DFT results

compound	symmetry	system	functional	remark	result	lab value
In2Ba	Imma	-	r2SCAN	-	volume 32.6 Å^3/atom	-
HoGeSi	Cmcm	-	LDA	-	shear elastic modulus 58 GPa; E 143 GPa	-
IrYSi3	I4mm	(100) slab	r2SCAN	-	specific surface energy 1.31 J m⁻²	-
CuSn2	Fm-3m	-	PBEsol	-	magnetization M 0.00 Bohr magnetons per atom	-
CuPt-ordered Ga2AsP	-	-	DD-RSH-CAM with spin-orbit coupling	-	calculated E_gap 1.83 eV	GaP0.5As0.5 (alloy, F-43m): band gap = 2.05 eV
Mo5Nb	Cmmm	(001) slab	RPBE	on the NbMo2 side of (001), next to Mo and Nb	ΔE‡(N2* dissociation, RPBE) 0.70 eV; RPBE dissociative adsorption energy of N2 (adjacent fragments) -2.93 eV	-
calcite-type ScBO3	R-3c	-	a search for surface states (r²SCAN)	-	calculated in-gap extent of unoccupied surface states below the bulk CBM 0.00 eV; calculated extent of occupied surface states into the band gap 0.51 eV; calculated portion of the bandgap spanned by surface states 0.51 eV	-
6H-perovskite Ru2BiBa3O9	-	-	r2SCAN	-	volume 15.1 Å^3/atom	volume = 15.02 Å³/atom (293 K, diffraction)
V7Sr16SiO32	P-1	-	r²SCAN+U	-	magnetization M 0.00 Bohr magnetons per atom	-
LaGeSb	Cmcm	-	r²SCAN+rVV10	-	volume 27.0 Å^3/atom	-
CuKTe	P63/mmc	-	DD-r²SCANH with spin-orbit coupling	-	calculated E_gap 1.92 eV	-
AlTl7Sb8	F-43m	-	r²SCAN+rVV10	-	bulk modulus B0 40 GPa	-